{"formula": "yttrium aluminum oxide Y₃AlO₆", "sg": "Cm, #8", "xc": "PBE", "electron effective mass [m_0]": 0.50}
{"formula": "Pb2MgF6", "sg": "P-3m1", "xc": "SevenNet-0 (machine-learned potential)", "cell volume per atom [Å3/atom]": 15.5}
{"formula": "ordered CdSe₀.₅Te₀.₅", "sg": "R3m, #160", "case": "+1.5% biaxial strain in the (0001) plane", "xc": "Stillinger-Weber (force field)", "cell volume per atom [Å3/atom]": 31.3}
{"formula": "B1 neodymium monotelluride", "xc": "PBE", "cell volume per atom [Å3/atom]": 33.5, "experiment": "volume 30.50 Å³/atom (diffraction)"}
{"formula": "ReSSe", "sg": "R3m, #160", "xc": "PBE+D3(BJ)", "incompressibility [GPa]": 55}
{"formula": "ordered Rb₀.₅Na₀.₅O₄Br", "sg": "R3m, #160", "xc": "HSE06@PBE", "calculated minimum direct band gap [eV]": 4.371}
{"formula": "intermetallic TaCo₂", "sg": "Fd3̄m, #227", "xc": "r2SCAN", "N(E) within ~0.2 eV of EF [states/eV per atom]": 0.752, "spin polarization P close to the Fermi level [%]": 24.47, "largest local spin magnetic moment μ_spin [μ_B]": 1.518}
{"formula": "intermetallic TaCuAl", "sg": "Amm2, #38", "xc": "r2SCAN+SOC", "calculated bandgap [eV]": 0.00}
{"formula": "cesium lead tin iodide Cs₂PbSnI₆", "sg": "P4/m, #83", "xc": "SevenNet-l3i5 (machine-learned potential)", "elastic constant C44 [GPa]": 4.03}
{"formula": "silver iron aluminum fluoride Ag₂FeAlF₇", "sg": "Imma, #74", "xc": "PBE+U", "unit-cell edge length a [Å]": 7.333, "cell length b [Å]": 10.46, "cell length c [Å]": 7.767}
{"formula": "simple cubic bismuth", "xc": "r2SCAN+rVV10", "N(E) within ~0.2 eV of EF [states/eV per atom]": 0.526, "average Fermi velocity [10⁵ m/s]": 17.84}
{"formula": "ordered Cd₀.₅Zn₀.₅Ga₂O₄", "sg": "F4̄3m, #216", "case": "-3.6% biaxial strain in the (110) plane", "xc": "PBEsol", "cell volume per atom [Å3/atom]": 10.6}
{"formula": "CoNi2CuAl4", "sg": "Pmmm", "case": "+1.5% uniaxial strain along [001]", "xc": "PBEsol", "N(E) within ~0.2 eV of EF [states/eV per atom]": 0.472}
{"formula": "ordered Hf₀.₅Zr₀.₅C", "sg": "P4/mmm, #123", "case": "-4.5% uniaxial strain along [100]", "xc": "PBE", "cell volume per atom [Å3/atom]": 12.5}
{"formula": "LaRu4P12", "sg": "Im-3", "xc": "r2SCAN", "cell volume per atom [Å3/atom]": 15.5}
{"formula": "RhB", "sg": "P63/mmc", "xc": "PBEsol", "N(E) within ~0.2 eV of EF [states/eV per atom]": 0.127}
{"formula": "CNNbTa", "sg": "Pmm2, #25", "xc": "PBEsol", "N(E) within ~0.2 eV of EF [states/eV per atom]": 0.522, "average Fermi velocity [10⁵ m/s]": 3.836}
{"formula": "lanthanum hexaboride", "sg": "Pm3̄m, #221", "xc": "PET-OMat-S (machine-learned potential)", "cell volume per atom [Å3/atom]": 10.2, "experiment": "volume 10.26 Å³/atom (diffraction)"}
{"formula": "ordered CdS₀.₅Te₀.₅", "sg": "P3m1, #156", "case": "+4.5% biaxial strain in the (0001) plane", "xc": "PBEsol", "unit-cell edge length a [Å]": 4.533, "cell length c [Å]": 6.857, "ρ [g/cm3]": 5.233, "average nearest-neighbour interatomic distance [Å]": 2.630, "shortest Cd–neighbor distance in the first coordination shell [Å]": 2.528, "longest center-to-vertex distance in the Cd coordination polyhedron [Å]": 2.818}
{"formula": "LuNi2B2C", "sg": "I4/mmm", "xc": "PBE", "N(E) within ~0.2 eV of EF [states/eV per atom]": 0.504, "free-carrier plasma energy averaged over all directions [eV]": 4.647, "ħω_p,ab [eV]": 4.724, "bare c-axis plasma frequency ωp,c [eV]": 4.488, "orientationally averaged ρλ figure of merit [10⁻¹⁶ Ω m²]": 9.615, "basal-plane ρλ [10⁻¹⁶ Ω m²]": 9.526, "experiment": "plasma energy 4 eV (quoted from Bommeli et al. 1997), plasma energy 3.3 eV (in the basal plane, infrared reflectance), plasma energy 4 eV (single crystal)"}
{"formula": "osmium monosilicide", "sg": "P6₃/mmc, #194", "case": "started as wurtzite", "xc": "PBE", "formation enthalpy [eV/atom]": 0.45, "experiment": "OsSi (P213): formation enthalpy -65.2 kJ/mol (298 K)"}
{"formula": "Ge₂MoSi₂Ti", "sg": "C2, #5", "case": "+2.4% biaxial strain in the (100) plane", "xc": "PET-OMat-S (machine-learned potential)", "cell volume per atom [Å3/atom]": 15.3}
{"formula": "Ga₄In₂S₃Se₃", "case": "nanosheet, +6% uniaxial strain along a shortest lattice vector", "xc": "PBEsol", "electron effective mass [m_0]": 0.20}
{"formula": "AgPd", "sg": "P3m1", "case": "+2.4% biaxial strain in the (11-20) plane, other dimensions held", "xc": "AM05", "N(E) within ~0.2 eV of EF [states/eV per atom]": 0.741, "average Fermi velocity [10⁵ m/s]": 4.275, "energy difference ΔE with respect to the unstrained lattice [meV atom⁻¹]": 18.00, "⟨σ∥⟩ (tension positive) [GPa]": 6.908}
{"formula": "layered perovskite Ag₂La₂O₁₀Ti₃", "case": "at 7.5 GPa", "xc": "LDA", "calculated bandgap [eV]": 1.08}
{"formula": "Mg₂O₈SiSn₂", "sg": "C2/m, #12", "xc": "rigid-ion Morse (force field)", "lowest optical phonon frequency at Γ (imaginary shown as negative) [cm⁻¹]": -269.1}
{"formula": "titanium orthosilicate", "sg": "P6̄m2, #187", "xc": "LDA", "calculated bandgap [eV]": 4.00}
{"formula": "ordered BaZr₀.₅Ti₀.₅O₃", "sg": "P4/mmm, #123", "xc": "PBE", "unit-cell edge length a [Å]": 5.823, "cell length c [Å]": 4.154, "ρ [g/cm3]": 6.009, "average nearest-neighbour interatomic distance [Å]": 2.203, "shortest Ti–neighbor distance in the first coordination shell [Å]": 1.995, "longest center-to-vertex distance in the Ti coordination polyhedron [Å]": 2.077}
{"formula": "CNbPbSn", "sg": "P3m1, #156", "case": "at 3 GPa", "xc": "PBE", "remark": "doubtful", "cell length c [Å]": 8.375}
{"formula": "cesium lead selenide Cs₂PbSe₃", "sg": "C2/m, #12", "xc": "r2SCAN", "cell volume per atom [Å3/atom]": 42.3}
{"formula": "dirhodium phosphide", "sg": "Pnma, #62", "xc": "r2SCAN", "remark": "doubtful", "N(E) within ~0.4 eV of EF [states/eV per atom]": 0.604}
{"formula": "sodium strontium iron phosphide NaSr₄Fe₁₀P₁₀", "sg": "I4/m, #87", "xc": "PBE", "cell volume per atom [Å3/atom]": 16.4}